{"compound": "LiCuBe₄", "space_group": "F4̄3m", "system": "spin-orbit: if heavy", "method": "phonons alone in r²SCAN, at 300 K", "phonon-limited resistivity at 300 K [μΩ cm]": 13.98, "mean free path of electrons at 300 K in r2SCAN, with any correction for spin-orbit coupling [nm]": 15.1}
{"compound": "RaMnO₃", "space_group": "P6₃/mmc", "method": "DFT-HSE06", "largest atomic moment [μB]": 2.55, "magnetisation [T]": 0.00, "lead of parallel spins over the best other order [meV per magnetic atom]": -114}
{"compound": "Cd₃InAsSe₂S", "space_group": "Pmm2", "method": "DFT-r2SCAN", "net magnetic moment [μB per atom]": 0.00}
{"compound": "TbScB4", "space_group": "P6/mmm", "method": "DFT-r2SCAN", "volume [Å³ per atom]": 11.1}
{"compound": "ScZr₅Be₂B₁₀", "space_group": "Amm2", "method": "DFT-r2SCAN", "density [g/cm³]": 5.41, "energy above competing phases [meV/atom]": 17, "cohesive energy [eV/atom]": 6.57, "states at Fermi level [per eV per atom]": 0.19}
{"compound": "Li₂FeRhO₄", "space_group": "P2/m", "method": "r²SCAN+U", "density [g/cm³]": 5.33, "energy above competing phases [meV/atom]": 4}
{"compound": "KBaBiCdO₆", "space_group": "F4̄3m", "method": "r²SCAN+rVV10", "formation energy [eV per atom]": -1.40}
{"compound": "germanium(II) sulfide", "space_group": "R3̄m", "method": "r²SCAN+D4", "volume [Å³ per atom]": 21.4, "experimental value": "GeS (Pnma): volume = 20.54 Å³/atom (diffraction)"}
{"compound": "NaMg₄V₃O₁₂", "space_group": "I4̄2d", "method": "DFT-r2SCAN", "static dielectric constant": 8.7}
{"compound": "BeSiAs₂", "space_group": "P4̄2c", "method": "DD-RSH-CAM with spin-orbit coupling", "calculated excess of the least direct gap over the band gap by DD-RSH-CAM [eV]": 0.00}
{"compound": "FeAl₂Si₂", "space_group": "C2/m", "method": "r²SCAN+DMFT at 600 K with a fixed double counting", "daylight transmittance of a metal's 10 nm film by DMFT [%]": 15, "paramagnet's gap in DMFT's optics [eV]": 0.0, "weight of the conductivity under 0.5 eV by DMFT, as a share of the bands' [%]": 91, "absorption coefficient at 5000 nm by DMFT [per μm]": 31.7, "reflectance at 5000 nm by DMFT [%]": 88, "solar absorptance of a flat surface by DMFT [%]": 45}
{"compound": "Mg4CdSe5", "space_group": "P3m1", "method": "DFT-HSE06", "calculated band gap [eV]": 2.62}
{"compound": "FeTeSe", "space_group": "Pmn2₁", "method": "r²SCAN+rVV10", "volume [Å³ per atom]": 18.6}
{"compound": "Mn5Si3-type Zr₅Si₃", "method": "DFT-r2SCAN", "resistivity at 300 K of a square wire 8 nm wide in r2SCAN, with any correction for spin-orbit coupling [μΩ cm]": 34.0, "Drude lifetime of the electrons at 300 K in r2SCAN, with any correction for spin-orbit coupling [fs]": 16.2, "phonon-limited resistivity at 77 K by Ziman's formula in r2SCAN, with any correction for spin-orbit coupling [μΩ cm]": 5.12, "plasma energy in r2SCAN, with any correction for spin-orbit coupling [eV]": 2.80, "rise of the phonon-limited resistivity with temperature at 300 K [% per K]": 0.374, "ratio of the highest to the lowest resistivity by direction in r2SCAN, with any correction for spin-orbit coupling": 2.03}
{"compound": "Cs₂HfWB₂O₉", "space_group": "C222₁", "method": "DFT-HSE06", "calculated band gap [eV]": 5.60}
{"compound": "GaSiAsSe", "space_group": "P6₃mc", "method": "r²SCAN+rVV10", "formation energy [eV per atom]": -0.38}
{"compound": "ThMn2Ge2", "space_group": "I4/mmm", "method": "DFT-r2SCAN", "net magnetic moment [μB per atom]": 0.00}
{"compound": "TiTaO₄", "space_group": "Cmm2", "system": "double counting: following, bands: r2scan, kelvin: 600, wavelength: 5000", "method": "r²SCAN+DMFT at 600 K with no U on the anions", "paramagnet's gap in DMFT's optics [eV]": 0.0, "reflectance at 5000 nm by DMFT [%]": 72, "solar absorptance of a flat surface by DMFT [%]": 82, "daylight transmittance of a metal's 10 nm film by DMFT [%]": 86}
{"compound": "Nb₆C₅N", "space_group": "C2/m", "method": "DFT-r2SCAN", "formation energy [eV per atom]": -0.74}
{"compound": "Mg₃GaN", "space_group": "Pm3̄m", "method": "phonons alone in r²SCAN, at 300 K", "mean free path of electrons at 300 K in r2SCAN, with any correction for spin-orbit coupling [nm]": 12.7, "phonon-limited resistivity at 300 K [μΩ cm]": 13.39}
{"compound": "ordered Ba₀.₂₅Sr₀.₇₅MnO₃", "space_group": "P6̄m2", "method": "derived from displacements and Berry phases for the dielectric response (r²SCAN+U)", "mean frequency of the polar vibrations [cm⁻¹]": 77}
{"compound": "Cs₆MgTl₆Sn₆", "space_group": "R3̄", "method": "DFT-HSE06", "calculated least direct gap [eV]": 1.12, "calculated band gap with spin-orbit coupling [eV]": 0.94}
{"compound": "BaMg₂Cd₂Te₅", "space_group": "P4̄m2", "method": "DFT-r2SCAN", "net magnetic moment [μB per atom]": 0.00}
{"compound": "Ca₃NdCu₂Al₂O₁₀", "space_group": "P2₁", "method": "DFT-r2SCAN", "remark": "4f moments left out", "net magnetic moment [μB per atom]": 0.00}